Ag substituting for Cu (3-fold site) in Ca2LaCu4Si4 (C2/m) (1 in 12) was studied in hybrid DFT (HSE06), where its DOS near E_F (about ±0.4 eV) equals 0.353 states/eV per atom.
RbVCl6 (Imm2) was studied in DFT (PBEsol) (remark: doubtful), where its CBM effective mass equals 1.78 mₑ.
Fe3NiN (Pm-3m) was studied in DFT (r2SCAN), where its average volume per atom equals 10.8 Å3/atom.
ordered Hf0.5Zr0.5Si2 (P-1, No. 2) was studied in DFT (r2SCAN), where its DOS near E_F (about ±0.4 eV) equals 0.268 states/eV per atom, its Hill shear modulus equals 99.26 GPa, its E_Hill equals 238.1 GPa, its HfSi2–ZrSi2 mixing energy (Cmcm endmembers as reference) equals 0.240 meV per atom, its Poisson's ratio (Hill) equals 0.199 and its longitudinal sound speed in the polycrystalline material equals 6.416 km/s.
Al on the Ga site (site 2 of 3) in In3Ga3SeTe5 (Cm, No. 8) (1 out of 9) was studied in HSE06+D3(BJ), where its computed maximum gap around the Fermi energy equals 1.302 eV and its computed gap between the highest occupied and lowest unoccupied levels equals 1.302 eV.
Sn on the Zn site in Ag3Zn2Al6 (R-3m, No. 166) (1 out of 8) was studied in DFT (r2SCAN), where its cell length a equals 2.918 angstrom, its length of lattice vector c equals 73.04 angstrom, its mean distance between the dopant and its 12 nearest neighbours equals 2.896 angstrom and its per-atom volume change ΔV/V_0 equals 1.731 %.
Within r2SCAN+D3(BJ), a sheet of Zr3SSe5 (P31m, No. 157) (1 ML) is found to have a cleaving energy of 0.34 J/m^2.
Br on the O site in 2H-CuAlO2 (1 out of 16) was studied in hybrid DFT (HSE06) (remark: doubtful: the moment doesn't fit the electron count, so bands are partly filled on this k-mesh), where its computed maximum gap around the Fermi energy equals 1.904 eV, its computed gap between the highest occupied and lowest unoccupied levels equals 0.000 eV, its total magnetization of the cell equals 0.505 μ_B and its largest single-site spin moment (m_max) equals 0.130 μ_B.
Within DFT (r2SCAN), La3RhAl3Ge2 (P-62m, No. 189) is found to have a computed electronic band gap of 0.00 eV.
Within DFT (PBEsol), ScZr2Fe (P4mm, No. 99) is found to have a DOS near E_F (about ±0.4 eV) of 1.043 states/eV per atom.
Within HISS, the (100) surface of Rb2AgAuH6 (I4/mmm) (5.8 Å film) is found to have a computed electronic band gap of 4.26 eV.
The (010) surface of CsAu2P (Cmcm) (14.4 Å film) was studied in HSE12s, where its computed electronic band gap equals 1.63 eV.
Within DFT (PBEsol), the (100) W2B3 surface (Imm2, No. 44) (6.1 Å thick layer) is found to have an E_vac − E_F of 5.14 eV.
ScBiRu2O6 (R3, No. 146) was studied in hybrid DFT (HSE06) (remark: doubtful: the average over energy may be far from the value at the Fermi level itself, and can even change the other way), where its DOS near E_F (about ±0.4 eV) equals 0.365 states/eV per atom.
SrIn4Ga3 (P4/mmm, No. 123) was studied in DFT (r2SCAN), where its DOS near E_F (about ±0.4 eV) equals 0.315 states/eV per atom.
the (101) CaIr2Zn4 surface (I4/mmm, No. 139) (8.2 Å thick layer) was studied in DFT (LDA), where its DOS near E_F (about ±0.2 eV) equals 0.534 states/eV per atom.
Within r2SCAN+SOC, KCrS2 (P-3m1) is found to have a magnetization M of 0.75 Bohr magnetons per atom.
Ba2AuN (R3m, No. 160) was studied in PBEsol+D3(BJ) (remark: doubtful: it includes the strain energy of another functional's geometry), where its E_form equals -0.71 eV atom⁻¹.
Experiment gives GaP0.4Sb0.6 (alloy, zinc blende, F-43m) a band gap of 1.04 eV (film, 300 K, spectroscopic ellipsometry). ordered GaP0.4Sb0.6 (R3m, No. 160) was studied in DFT (PBEsol), where its computed electronic band gap equals 0.00 eV.
Al on the Sn site in KSn2I5 (Fmmm, No. 69) (1 out of 8) was studied in AM05 (remark: doubtful: it includes the strain energy of another functional's geometry), where its ΔE_sub equals 0.96 eV.
Within DFT (r2SCAN), H substituting for O (5-fold site) in BaAl2O4 (P6322) (1 in 24) is found to have a cell length a of 5.245 angstrom, a length of lattice vector c of 8.727 angstrom, a mean distance between the dopant and its 2 nearest neighbours of 1.795 angstrom and a per-atom volume change ΔV/V_0 of -0.291 %.
In3Te2S2 (P-1, No. 2) was studied in DFT (LDA), where its DOS near E_F (about ±0.4 eV) equals 0.266 states/eV per atom.
CaMg6Y2 (P-31m, No. 162) was studied in OFR2, where its DOS near E_F (about ±0.4 eV) equals 0.866 states/eV per atom.
Within hybrid DFT (HSE06), Ga on the Hg site in Hg2As3Br (C2/c, No. 15) (1 out of 12) (remark: doubtful: it includes the strain energy of another functional's geometry) is found to have a ΔE_sub of 0.25 eV.